SrBe2N2 (I4/mcm): theory against experiment

Lattice constant c: experiment: 7.551 Å (diffraction) | calculated: DFT (PBEsol) 7.456 Å; HSE06 hybrid DFT 7.556 Å; r2SCAN meta-GGA 7.581 Å
Volume: experiment: 11.93 Å³/atom (diffraction) | calculated: DFT (PBE) 12.04 Å³/atom; SG4 11.65 Å³/atom; PET-OMat-S (machine-learned potential) 12.04 Å³/atom; r²SCAN+rVV10 11.74 Å³/atom; r2SCAN meta-GGA 11.85 Å³/atom; LAK 12.05 Å³/atom; mBEEF 11.97 Å³/atom; PET-OMAD-S (machine-learned potential) 11.65 Å³/atom; DFT (PBEsol) 11.69 Å³/atom; SevenNet-0 (machine-learned potential) 12.1 Å³/atom; AFQMC on the volume (with the RPA's size correction and r²SCAN's curve) 11.83 Å³/atom; the RPA on the volume (on PBEsol's orbitals) 11.84 Å³/atom; DFT-LDA 11.36 Å³/atom; HSE06 hybrid DFT 11.78 Å³/atom
Lattice constant a: experiment: 5.621 Å (diffraction); 5.621 Å (diffraction) | calculated: r2SCAN meta-GGA 5.6 Å; HSE06 hybrid DFT 5.584 Å; DFT (PBEsol) 5.601 Å